Computed values

B-Ta2O5 (C2/c), -1% biaxial strain in the (001) plane / HSE06+BSE (remark: doubtful: the reference from which the result counts may be unsound) / ground-state direct-exciton binding energy 0.564 eV
Nb2Mn (I4/mcm) / HISS / lowest zone-center optical phonon frequency (negative if imaginary) 82.51 cm⁻¹
rhombohedral MgHg3S2Se2 (R-3m) / r²SCAN+SOC / calculated VBM–CBM gap 0.00 eV
baddeleyite-type NbNO (P2_1/c), under biaxial strain of +1% in the (010) plane / r²SCAN+D3(BJ) / calculated VBM–CBM gap 2.08 eV; vs lab value: NbNO (P21/c): band gap 2.1 eV (film)
trigonal silver iridium sulfide (AgIrS2) (P-3m1), cell parameters taken from NaIrS2 / DFT-PBEsol / lowest zone-center optical phonon frequency (negative if imaginary) -36.81 cm⁻¹
orthorhombic Y2MnV3Al4C2 (Fmmm) / r²SCAN+rVV10 (remark: not the ground state) / V/N 15.5 Å³/atom
trigonal cesium sodium zinc phosphide (CsNaZn2P2) (P-3m1) / vdW-DF / formation enthalpy -0.59 eV/atom
monoclinic Sc4PAsBi2 (P2/m) / DFT (r2SCAN) / near-Fermi-level density of states (DOS, window half-width ≈ 0.4 eV) 0.266 states/eV per atom / Γ-point frequency of the computational cell's topmost phonon branch 280.2 cm⁻¹
orthorhombic Mo3Cr intermetallic (Immm), under biaxial strain of -1% in the (001) plane / rMS-RPBEl / near-Fermi-level density of states (DOS, window half-width ≈ 0.2 eV) 0.627 states/eV per atom / ⟨vF⟩ 6.283 10⁵ m/s
Zr2InN (R3m) / DFT (r2SCAN) / lattice parameter a 3.283 angstrom / cell length c 22.49 angstrom / ρ 7.387 g/cm3 / mean nearest-neighbor separation 2.484 angstrom; vs lab value: Zr2InN (P63/mmc): density 7.53 g/cm³ (theoretical density from lattice parameters)
monoclinic rhodium platinum copper telluride (RhPtCu2Te8) (C2/m) / r²SCAN+D3(BJ)-ATM / calculated VBM–CBM gap 0.00 eV
trigonal Ga2Al4N5P (P3m1), under biaxial strain of +2.25% in the (11-20) plane / DFT-PBEsol (remark: without LO-TO splitting) / highest optical phonon frequency at Γ 750 cm⁻¹
tetragonal Co2FeGa intermetallic (P4/mmm), cell parameters taken from Co2FeAl / DFT (r2SCAN) / magnetic moment per atom 1.28 Bohr magnetons per atom; vs lab value: unstrained Co2FeGa (Fm-3m): saturation moment per atom 1.26 μB
rhombohedral mercury lead fluoride (HgPbF6) (R-3) / hybrid DFT (HSE06) / lowest zone-center optical phonon frequency (negative if imaginary) 64.78 cm⁻¹
orthorhombic scandium yttrium nitride (ScYN2) (Pmmm) / DFT-PBEsol / calculated VBM–CBM gap 0.00 eV
trigonal YZr3Al8 intermetallic (P3m1) / DFT-PBEsol / B0 109 GPa
rhombohedral Cs2K2SSe (R3m) / DFT-PBEsol / static dielectric constant κ 7.2
monoclinic barium silver gold antimonide (Ba2AgAuSb2) (Pc), +1% strain applied along the [100] axis / DFT-PBEsol / lowest zone-center optical phonon frequency (negative if imaginary) 42.78 cm⁻¹
rhombohedral Ga2Al5P4Sb3 (R3m), under biaxial strain of +3% in the (11-20) plane / r²SCAN+rVV10 / ΔE vs. the undeformed cell 19.75 meV per atom / average in-plane normal stress (+ tensile, − compressive) 4.235 GPa
PdAl2 (P-62m) / MS-B86bl / V/N 15.2 Å³/atom
AuGa5Te8 (P-42m) / DFT-PBEsol / elastic constant C33 48.73 GPa / elastic constant C44 21.03 GPa / VRH Poisson's ratio 0.279 / longitudinal wave speed cL in a polycrystal 3.086 km/s / vt (polycrystal) 1.710 km/s / Debye temperature from elastic wave velocities 182.7 K
hexagonal Ni3Sn, under biaxial strain of +1.6% in the (10-10) plane / DFT-PBEsol / near-Fermi-level density of states (DOS, window half-width ≈ 0.2 eV) 0.625 states/eV per atom / ΔE vs. the undeformed cell 6.423 meV per atom / average in-plane normal stress (+ tensile, − compressive) 4.983 GPa
trigonal zinc niobium fluoride (ZnNbF6) (P312), under biaxial strain of +1.6% in the (0001) plane / PET-OMAD-S (machine-learned potential) / ΔE vs. the undeformed cell 1.145 meV per atom / average in-plane normal stress (+ tensile, − compressive) 0.869 GPa
orthorhombic TiPdAu2 intermetallic (Pmmn) / DFT (r2SCAN) / resistivity ρ at 300 K 24.1 μΩ cm